First-principles data

According to HSE06+D3(BJ), Au4Se4Br3Cl (P1, No. 1) has a formation enthalpy of -0.16 eV per atom.
According to HSE12, rhombohedral FeLaO3 (-3% uniaxial strain along [0001]) has a net magnetic moment μ of 1.00 μB per atom. Experiment gives unstrained FeLaO3 (orthorhombic perovskite, Pnma) a saturation moment per atom of 0.0088 μB (single crystal, in a saturating field, weak ferromagnetic moment of canted antiferromagnet).
At the r2SCAN+D3(BJ) level, Al2GaN3 (Imm2, No. 44) (at 20 GPa) (remark: without LO-TO splitting) shows an ω_max(Γ) of 826 cm⁻¹.
At the DFT (r2SCAN) level, Li2NaO3 (R32, No. 155) shows a theoretical density of 2.329 g/cm³, a mean NN distance of 1.802 Å, a lattice parameter a of 5.906 Å, a lattice parameter c of 12.02 Å, a mean Li–neighbor distance (6 nearest neighbors) of 2.235 Å and a mean Na–neighbor distance (6 nearest neighbors) of 2.210 Å.
According to DFT (r2SCAN), Ni3PdCo2As3 (Amm2, No. 38) has a cell volume per atom of 12.5 Å3/atom.
At the hybrid DFT (HSE06) level, Al3Au2 (P-3m1, No. 164) shows a calculated electronic band gap of 0.00 eV.
According to WC, YMg3 (Pm-3m, No. 221) has a lowest optical phonon frequency at Γ (imaginary shown as negative) of 163.9 cm⁻¹.
At the DFT (r2SCAN) level, Zr2AsPTeSe (Cm, No. 8) shows a calculated electronic band gap of 0.00 eV.
At the HSE03 level, Al7ZnBa2 (P-4m2, No. 115) shows a cell volume per atom of 23.3 Å3/atom.
At the DFT-PBEsol level, RhYLiP (F-43m, No. 216) (remark: doubtful) shows a mean electronic dielectric constant ε∞ of 18.89 and a zero-frequency electronic refractive index (directional average) of 4.346.
According to hybrid DFT (HSE06), EuGe2-type BaSi2 (at 0.5 GPa) has a calculated electronic band gap of 0.00 eV. As measured, BaSi2 (orthorhombic BaSi2 type, Pnma) at ambient pressure has a band gap of 1.3 eV (300 K, indirect).
At the DFT-PBEsol level, chalcopyrite CdGeP2 (I-42d) (-1% biaxial strain in the (001) plane) shows a cell volume per atom of 21.9 Å3/atom. As measured, unstrained CdGeP2 (I-42d) has a volume of 22.15 Å³/atom (diffraction).
At the optB88-vdW level, GaIn2BSb3P (Pmm2, No. 25) (remark: doubtful: it includes the strain energy of another functional's geometry) shows a formation enthalpy of 0.09 eV per atom.
At the hybrid DFT (HSE06) level, Co2RuNb (P4/mmm, No. 123) shows a cell volume per atom of 12.5 Å3/atom.
At the DFT (r2SCAN) level, InNb (P21/m, No. 11) shows a cell volume per atom of 19.6 Å3/atom.
According to DFT-PBEsol, RaAs2O6 (P-31m, No. 162) has a formation enthalpy of -1.81 eV per atom.